- triclinic C6H10Cl4N4Ni in P-1: r²SCAN+rVV10 enthalpy of formation -0.28 eV per atom
- Fe2S3 in P-31c: PET-OMat-S (machine-learned potential) minimum optical phonon frequency ω_min at the Γ point (imaginary modes negative) 29.00 cm⁻¹
- monoclinic Na2CuF4 in P2_1/c, +2.4% biaxial strain in the (010) plane: HSE06 computed E_gap 4.89 eV
- rhombohedral SnPbSi4CGe5 in R3, +2.4% biaxial strain in the (0001) plane: PBEsol density of electronic states g(E) within roughly 0.4 eV on either side of the Fermi level 0.207 states/eV per atom, strain energy per atom 10.23 meV atom⁻¹, mean in-plane normal stress in the tension-positive convention 3.258 GPa
- monoclinic Y3ScPt4Ag4 in Cm, +2.4% uniaxial strain along [100]: HSE06 computed E_gap 0.00 eV
- tetragonal CrPd5Te in P4/mmm, at 8 GPa: r2SCAN total magnetic moment per atom 0.00 μB/atom
- tetragonal La5Ag4Zn in P4/mmm: PET-OMAD-S (machine-learned potential) (remark: doubtful: it relaxed to a cell whose proportions differ from the given one's by over 8%) cell volume per atom 26.2 Å^3/atom
- TiCr2AlC2 in P63/mmc, +2.25% shear strain between [11-20] and [0001]: HSE06 total magnetic moment per atom 0.73 μB/atom
- Pd2Pt2Si in Cmmm: PET-OMat-S (machine-learned potential) minimum optical phonon frequency ω_min at the Γ point (imaginary modes negative) 56.98 cm⁻¹
- cubic ScMnPd4 in F-43m: r²SCAN+rVV10 computed E_gap 0.00 eV
- cubic RuPtPdCu in F-43m, on the lattice of FePtPdCu: SCAN+rVV10 computed E_gap 0.00 eV
- Li2O in P42/mnm: PBEsol B0 70 GPa [expt.: Li2O (antifluorite (alpha), Fm-3m): bulk modulus = 75 GPa (powder XRD under pressure)]